formula  symmetry  case  theory  remark  result  observed
orthorhombic SiS2  Ibam  +1% uniaxial strain along [001]  LC-ωPBE  -  calculated band gap 9.2 eV  -
Cr3MnSe8  R-3m  (0001) plane strained biaxially by -3%  vdW-DF2  -  density of states within about 0.4 eV of the Fermi level 0.529 states/eV per atom; spin polarisation near the Fermi level 65.23 %; largest spin moment on one atom 2.884 μB  -
Ti3WN6  Cmc21  -  r2SCAN  -  density 6.207 g/cm³; mean distance to the nearest neighbour 1.928 Å; lattice constant a 8.020 Å; lattice constant b 10.93 Å; lattice constant c 5.023 Å; mean distance from the Ti site to its 7 nearest neighbours 2.204 Å  -
YAlCO  R-3m  -  SevenNet-l3i5 (machine-learned potential)  -  lowest optical phonon at the zone centre (negative if imaginary) 98.74 cm⁻¹  -
MoPdS4  P21/c  -  SevenNet-0 (machine-learned potential)  -  lowest optical phonon at the zone centre (negative if imaginary) 23.77 cm⁻¹  -
K2AlGaSe4  P1  -  r2SCAN  -  formation energy -1.2 eV per atom  -
Sc4AsS3  I4/mmm  -  MACE-MPA-0 (machine-learned potential)  -  formation energy -1.8 eV per atom  -
alpha-CO  P213  -1.2% uniaxial strain along [001]  r²SCAN+D3(BJ)  -  onset of strong absorption (10 per μm) 6.415 eV; reflectance at 589 nm 3.095 %; refractive index at 589 nm 1.427; extinction coefficient at 589 nm 0.000; refractive index at 193 nm 1.920; extinction coefficient at 193 nm 0.147  CO (P213): refractive index = 1.3 (film, at 632.8 nm, 20 K, laser interferometry)
TlCdCrCl6  P312  -  rMS-RPBEl  doubtful: it includes the strain energy of another functional's geometry  formation energy -1.0 eV per atom  -
Sr3CuRuO6  C2/c  -  PBEsol  -  mean distance from the Ru site to its 6 nearest neighbours 1.982 Å  -
Sr2ScIn3O8  R-3m  -  HSE06  -  calculated smallest direct gap 3.554 eV  -
Sn4S2Se5Te  P3m1  -  rev-vdW-DF2  -  volume 26 Å³ per atom  -
Ni7Ga  I4/mmm  -  PBEsol  -  formation energy -0.2 eV per atom  -
HfSnPt2Te8  C2/m  -  rev-vdW-DF2  -  density of states within about 0.4 eV of the Fermi level 0.382 states/eV per atom  -
LaCu2BiO2Te2  Cmm2  Cmm2 ordered phase  PBEsol  doubtful: it relaxed to a cell whose proportions differ from the given one's by over 8%  mean electron effective mass 0.32 electron masses  -
CaVF5  Immm  -  r2SCAN  not the ground state  density 2.957 g/cm³; mean distance to the nearest neighbour 1.965 Å; lattice constant a 3.877 Å; lattice constant b 6.570 Å; lattice constant c 8.203 Å; mean distance from the V site to its 6 nearest neighbours 1.932 Å  -
Ca2LaNbO6  P21/c  +1% uniaxial strain along [001]  M05-2X  -  calculated smallest direct gap 8.396 eV  -
InPd6Te  P4/mmm  +2% uniaxial strain along [110]  r2SCAN  -  volume 16 Å³ per atom  -
ordered Ta1.5Nb0.5Ru  Pm  -  HSE06  -  density of states within about 0.4 eV of the Fermi level 0.619 states/eV per atom  -
rutile-type ZrO2  -  -  N12  -  energy relative to the Pbcn structure 19.86 meV/atom  -
AlAgF6  R-3  -  r2SCAN  -  lattice constant a 4.900 Å; lattice constant c 13.53 Å; density 4.405 g/cm³; mean distance to the nearest neighbour 1.842 Å; shortest distance from F to its first shell of neighbours 1.807 Å; longest distance from F to its first shell of neighbours 1.807 Å  -
Pb2Ag2Bi2Se3S3  Pm  -  PBEsol  -  mean electron effective mass 0.21 electron masses  -
Li2IrBr2Cl4  P-1  (001) plane strained biaxially by +2%  r²SCAN+D3(BJ)  -  density of states within about 0.2 eV of the Fermi level 0.767 states/eV per atom; energy relative to the unstrained cell 3.023 meV/atom; mean in-plane stress, positive in tension 1.192 GPa  -
ZrCrGaC  P3m1  -  MACE-MPA-0 (machine-learned potential)  -  elastic constant C44 82.84 GPa; Poisson's ratio (Hill average) 0.273; longitudinal speed of sound in a polycrystal 5.779 km/s; transverse speed of sound in a polycrystal 3.231 km/s; elastic Debye temperature 446.0 K  -